First-principles data

rhombohedral Ga1 In1 Se1 Te1 (R3m), atomically thin sheet, 3 layers
functional: optB88-vdW
remark: doubtful: the gap is so narrow that the bands may be crossed or inverted
calculated band gap: 0.06 eV

Se1 Zn1, thin (110)-oriented layer, about 12 Å thick
functional: GLLB-SC
calculated band gap: 3.04 eV

L21 ZrCu<sub>2</sub>Al(110) slab, 8.7 Å film
functional: LDA
calculated band gap: 0.00 eV

Ge5STe4 (Cm), (010) surface, 6.2 Å film
functional: HSE06@PBE
calculated band gap: 1.08 eV

AlOCl (Pmmn), sheet, 3 layers
functional: PBE+D3
calculated band gap: 5.68 eV

tetragonal C2 Ge1 Si4 Sn1 (I-4)
functional: r²SCAN+D3(BJ)
calculated band gap: 0.37 eV

cubic ordered In<sub>0.75</sub>Ga<sub>0.25</sub>P (P-43m)
functional: GW (G0W0 from PBE)
calculated band gap: 1.38 eV
experimental value: In0.75Ga0.25P (P63mc): band gap 1.6 eV (nanostructure, 10 K, photoluminescence assigned to band-to-band emission)

tetragonal ordered In<sub>0.5</sub>Al<sub>0.5</sub>Sb(110) slab (I-42d), 4.5 Å film
functional: revPBE+D3(BJ)
calculated band gap: 1.34 eV